Simulation summary

Task: estimate the r2SCAN+rVV10 result for the (112) surface of tetragonal ordered Rb0.5K0.5Sn (No. 142).
Answer: E_vac − E_VBM 2.45 eV

Q: What does DFT (r2SCAN) give for hexagonal Al3Ti2MgSc (No. 187)?
A: The volume per atom is 18.1 A^3/atom.

Task: estimate the DFT (r2SCAN) result for monoclinic TaTi2O2N (No. 12).
Answer: enthalpy of formation -2.18 eV per atom

Task: estimate the DFT (r2SCAN) result for Ra7Ba25O32 (Pm-3m).
Answer: donor level depth EC − ED (hydrogenic model) 1.0 meV, effective donor Bohr radius aD 60.0 Å and total (electronic + ionic) dielectric constant ε0 for screening of a point charge 120.1

Task: estimate the DFT (r2SCAN) result for the (21-30) surface of hexagonal AlLa3N (No. 194).
Answer: WF 2.74 eV

Task: estimate the DFT (r2SCAN) result for the (110) surface of Ba4ZnO (Cmcm).
Answer: surface energy σ 0.34 J/m²

Q: What does DFT (r2SCAN) give for tetragonal ZrSc8N9 (No. 139)?
A: The enthalpy of formation is -2.18 eV per atom.

Task: estimate the DFT (r2SCAN) result for orthorhombic indium(III) phosphate (No. 74).
Answer: incompressibility 100 GPa
In the lab, InPO4 (Cmcm) shows a bulk modulus of 97 GPa (powder, synchrotron XRD in a diamond anvil cell).